KYTe2 (R-3m), (10-10) surface, 5.1 Å film / DFT-r2SCAN / electron affinity (EA): 3.15 eV
Y4CuIn (P21/m) / DFT-PBEsol / D(E) averaged from about 0.4 eV below to about 0.4 eV above EF: 1.042 states/eV per atom
ordered PtSe1.5Te0.5 (P2/m), free-standing 2D crystal, layer count 2 / BEEF-vdW / D(E) averaged from about 0.2 eV below to about 0.2 eV above EF: 0.229 states/eV per atom
Ti4MoBi (C2/m) / DFT-r2SCAN / shortest interatomic distance: 2.751 Å
full-Heusler NbNi2Ga (110) surface, 8.4 Å thick film / MS1 / work function φ: 4.29 eV
MgCd4Zn2Te7 (Imm2), zinc-site aluminum (site 1 of 2), 1/4 substitution / DFT-r2SCAN / substitutional energy: 1.21 eV
Zr4PtCu (P4/mmm), neutral copper vacancy, supercell size: 24 atoms / DFT-PBEsol / D(E) averaged from about 0.4 eV below to about 0.4 eV above EF: 0.762 states/eV per atom
MgSn2O3 (C2/m) / DFT-r2SCAN / unit cell dimension a: 9.918 Å / b lattice parameter: 5.412 Å / unit-cell parameter c: 8.240 Å / ρ_calc: 5.009 g cm⁻³ / average nearest-neighbor distance: 2.067 Å / β (conventional cell): 111.8 degrees
Hf2TiPd4As4 (P1), hafnium-site lutetium (15-fold site), 1/6 substitution / DFT-HSE06 (remark: doubtful: it includes the strain energy of another functional's geometry) / substitutional energy: -0.33 eV
Ba2AuS3 (C2/m), Bi substituting for Au, 1 in 5 / DFT-PBEsol / unit cell dimension a: 6.526 Å / b lattice parameter: 15.63 Å / unit-cell parameter c: 4.226 Å / ⟨dNN⟩ (dopant site, 4-fold coordination): 2.687 Å / per-atom volume change ΔV/V0: 1.363 %
Pd6SnTe2 (10-10) surface (P-62m), 12.9 Å thick film / DFT (LDA) / D(E) averaged from about 0.2 eV below to about 0.2 eV above EF: 0.409 states/eV per atom
CaOBr (C2/m), neutral hydrogen interstitial, supercell size: 24 atoms / r2SCAN+D3(BJ) / net spin magnetization integrated over the cell: 0.982 μ_B / highest spin magnetic moment among all atomic sites: 0.081 μ_B
Zn2GeSiN4 (I-4), germanium-site tin, 1/4 substitution / DFT-PBEsol / calculated largest Eg near the Fermi energy: 2.192 eV / calculated E_LUMO − E_HOMO: 2.192 eV
Ba3ZrCr2O9 (P-3m1) / DFT-r2SCAN / D(E) averaged from about 0.4 eV below to about 0.4 eV above EF: 0.356 states/eV per atom / spin polarization around the Fermi energy: 99.96 % / highest spin magnetic moment among all atomic sites: 1.892 μ_B
MoAl2 (Cmcm), neutral oxygen interstitial, supercell size: 36 atoms, chemical potential limit: Al-rich / DFT-HSE06 (remark: doubtful: it includes the strain energy of another functional's geometry) / ΔEf: -0.81 eV
Au7In6Sb2 (P-3m1) / PET-OMAD-S (machine-learned potential) / heat of formation: -0.13 eV/atom
monoclinic HfO2 (P21/c) / DFT-HSE06 / average volume per atom: 11.6 Å^3/atom [lab value: volume 11.53 Å³/atom (diffraction)]
Mg4Zn4Te3Se5 (P1) / DFT-HSE06 / ρ_calc: 4.368 g cm⁻³ / average nearest-neighbor distance: 2.538 Å / unit cell dimension a: 6.957 Å / b lattice parameter: 7.308 Å / unit-cell parameter c: 8.498 Å / avg. distance from Te to its 4 NNs: 2.708 Å
MoRuAl4 (100) surface (Cmmm), 4.5 Å thick film / DFT (LDA) / work function φ: 4.62 eV
Ta2O5 (Pmmn), tantalum-site platinum, doped with 25% platinum / HLE17 (remark: doubtful: the moment doesn't fit the electron count, so bands are partly filled on this k-mesh) / calculated E_LUMO − E_HOMO: 0.000 eV
MgLaYAg (110) surface (P4mm), 5.3 Å thick film / DFT-PBEsol / surface energy γ: 0.98 J/m^2
CoSn2 (I4/mcm), tin-site niobium, doped with 25% niobium / LDA (VWN) / D(E) averaged from about 0.4 eV below to about 0.4 eV above EF: 0.736 states/eV per atom
ordered In0.5Ga0.5S (010) surface (C2/c), 11.9 Å thick film / DFT-r2SCAN / VBM depth below vacuum: 5.84 eV
AgAlSe2 (P42/m), (101) surface, 12.9 Å film / DFT-HSE06 / average nearest-neighbor distance: 2.400 Å / distance between the top and bottom atomic planes of the slab: 12.03 Å / shortest interatomic distance: 2.276 Å
Si2GeN4 (010) surface (P21/m), 7.4 Å thick film / DFT-r2SCAN / average nearest-neighbor distance: 1.701 Å / distance between the top and bottom atomic planes of the slab: 6.486 Å / shortest interatomic distance: 1.599 Å
CdZn5Te6 (P3m1), neutral tellurium vacancy (site 5 of 6), 36-atom cell, chemical potentials of the pure elements / PET-OMat-S (machine-learned potential) / ΔEf: 2.83 eV
stannite Cu2ZnGeS4 (I-42m), In substituting for Ge, 1 in 5 / optB88-vdW (remark: doubtful: it includes the strain energy of another functional's geometry) / substitutional energy: -0.49 eV
CuS (F-43m) / DFT (LDA) / D(E) averaged from about 0.4 eV below to about 0.4 eV above EF: 0.712 states/eV per atom
RhPt3 (11-20) surface (R-3m), 6.9 Å thick film / DFT-PBEsol / D(E) averaged from about 0.2 eV below to about 0.2 eV above EF: 1.868 states/eV per atom
Y4RuPt3 (110) surface (P4/mmm), 12.1 Å thick film / DFT-HSE06 (remark: doubtful: it includes the strain energy of another functional's geometry) / surface energy γ: 1.31 J/m^2
RbIrTe2 (R-3m) / PET-OMAD-S (machine-learned potential) / heat of formation: -0.46 eV/atom
Hf5N4 (100) surface (I4/m), 10.6 Å thick film / BLYP / calculated bandgap energy: 0.00 eV